crystal; symmetry; case; measured; theory; result
Sb2SeTe2; P2/m; -; Sb2SeTe2 (R-3m): volume 30.32 Å³/atom (302 K, diffraction); rev-vdW-DF2; average volume per atom 31.2 Å³ per atom
NiAs-type barium monoxide (10-10); -; 13.0 Å thick layer; -; rigid-ion Morse (force field); surface energy γ 0.84 J/m²
ruthenium dinitride; Pnnm; Ru-site Bi (BiRu), 1 out of 8; -; PBEsol; substitutional energy 2.83 eV
dibarium silicide (001); Pnma; 5.0 Å thick layer; -; r2SCAN; surface energy γ 0.34 J/m²
InGa4N5; Imm2; N-site O (ON) (next to 2 Ga and 2 In), 1 out of 15; -; MACE-MPA-0 (machine-learned potential); substitutional energy -2.53 eV
InPd4BiSb2; Imm2; -; -; PET-MAD-S 1.6 (machine-learned potential); average volume per atom 21.0 Å³ per atom
Zr3GaC2; P63/mmc; neutral Zr self-interstitial (Zr_{i}), 36-atom simulation cell, with respect to the elemental phases; -; PBEsol; defect formation enthalpy ΔH_f 0.53 eV
SrHfPt; P4/nmm; -; -; LDA; computed E_gap 0.00 eV